strained cells' stresses (r2SCAN+rVV10) run on Cd1 Mg3 Te4 (#215) finished: longitudinal modulus, as AMSET was given it = 57 GPa
HSE06 hybrid DFT run on Cu2 Mg1 Sn1 Te4 (#121) finished: lattice thermal conductivity in its best direction at 300 K by the Boltzmann equation in HSE06 = 5.79 W/(m K), rise in the lattice thermal conductivity in HSE06 at 300 K with one isotope of each element = 1.6 %
r2SCAN meta-GGA run on Cu1 Np1 Se2 (#14) finished: volume = 22.3 Å³ per atom [experimental value: volume = 21.90 Å³/atom (100 K, diffraction)]
r2SCAN meta-GGA run on As3 Cd4 Na1 (#166) finished: volume = 24.6 Å³ per atom [experimental value: volume = 24.12 Å³/atom (200 K, diffraction)]
HSEsol run on Cd1 Mg1 O2 (#166) finished: computed least direct gap = 3.52 eV, density = 6.44 g/cm³, energy above competing phases = 56 meV/atom
r2SCAN meta-GGA run on Ba2 Ca1 O15 Sr2 Ti5 (#6) finished: energy of formation = -3.42 eV per atom
HSE06+D3 run on Ge1 Te4 Ti1 (#36) finished: computed band gap = 0.58 eV
r2SCAN meta-GGA run on Ag1 In3 Zr4 (#139) finished: bulk modulus = 103 GPa
r2SCAN meta-GGA run on Ca1 Pr2 (001) (#139) finished: surface energy = 0.61 J/m²
r2SCAN meta-GGA run on Cr3 Si1 Ti2 (#194) finished: volume = 13.2 Å³ per atom
G0W0@HSE06 run on Ca5 Ga2 Sb6 (#55), start: HSE06 finished: least direct gap by G0W0 from HSE06 = 0.58 eV, excess of the least direct gap over the band gap by G0W0 from HSE06 = 0.00 eV [experimental value: optical gap = 0.43 eV (Ca5Ga2As6 type, optical absorption)]
PBE0 run on spinel cadmium iron oxide (#227) finished: computed least direct gap = 4.21 eV, density = 5.79 g/cm³, energy above competing phases = -2 meV/atom [experimental value: density = 5.76 g/cm³ (spinel, X-ray density); CdFe2O4 (alloy, Fd-3m): smallest direct gap = 2.1 eV (film, 130 nm, optical absorption)]
r2SCAN+rVV10 run on Al2 Hf1 Zn1 (212) (#123) finished: surface energy = 2.02 J/m²
GGA-PBEsol run on Mg2 N2 Zn1 (#139), temperature: 300, grain: 20 finished: lattice thermal conductivity in its best direction at 300 K by the Boltzmann equation in PBEsol = 19.42 W/(m K), mean lattice thermal conductivity with one isotope of each element at 300 K by the Boltzmann equation in PBEsol = 17.78 W/(m K), share of the heat-carrying phonons' scattering that is by four-phonon collisions at 300 K by the Boltzmann equation in PBEsol = 7.2 %, free path beyond which half of the heat is carried at 300 K by the Boltzmann equation in PBEsol = 32.4 nm, lattice thermal conductivity along a at 300 K by the Boltzmann equation in PBEsol = 15.36 W/(m K), lattice thermal conductivity along b at 300 K by the Boltzmann equation in PBEsol = 15.36 W/(m K)
r2SCAN+rVV10 run on Cs2Cu2Sb2Se5 (P-1) finished: net moment = 0.00 μB per atom
r2SCAN meta-GGA run on ThCo2Al10 (Cmcm) finished: shear modulus = 72 GPa, Young's modulus = 179 GPa